First-principles data

Within MACE-MPA-0+D3(BJ) (machine-learned potential), alpha-beryllium dichloride in No. 72 is found to have an atomic volume of 22.6 Å³/atom. Experiment gives it a volume of 22.58 Å³/atom (diffraction).
Ti4V2CN in No. 164 was studied in r2SCAN, where its atomic volume equals 13.0 Å³/atom.
rutile vanadium(IV) oxide (under 3 GPa pressure) was studied in CHGNet 0.3.0 (machine-learned potential), where its atomic volume equals 10.1 Å³/atom. Measurements on VO2 (P42/mnm) at ambient pressure find a volume of 9.77 Å³/atom (diffraction).
InGaPAs in No. 31 ((001) in-plane biaxial strain of +2%) was studied in PBE, where its atomic volume equals 25.5 Å³/atom.
Within PBE, Sr3Ti2HfO9 in No. 123 ((001) in-plane biaxial strain of +0.75%) is found to have an atomic volume of 13.1 Å³/atom.
Within PBE, Ni6CSn2 in P-62m is found to have an atomic volume of 12.6 Å³/atom.
Within Stillinger-Weber (force field), zinc-blende ZnS in F-43m (+2% biaxial strain in the (111) plane) is found to have an atomic volume of 20.1 Å³/atom. Experimentally, unstrained ZnS (F-43m) has a volume of 19.09 Å³/atom (diffraction).
Sr2HfFeO6 in No. 225 ((001) in-plane biaxial strain of +0.8%) was studied in PBEsol (remark: doubtful), where its atomic volume equals 12.1 Å³/atom.
Within r2SCAN, molybdenum monophosphide (MoP) in No. 187 is found to have an atomic volume of 14.4 Å³/atom. As measured, it has a volume of 14.35 Å³/atom (diffraction).
Li2BiNbO6 in No. 148 was studied in WC, where its atomic volume equals 11.6 Å³/atom.
CoAgAl2 in No. 123 (NSP calculation) was studied in PBEsol, where its atomic volume equals 13.6 Å³/atom.
Within PBEsol, HgZnSTe in No. 156 (under 4.5 GPa pressure) is found to have an atomic volume of 24.5 Å³/atom.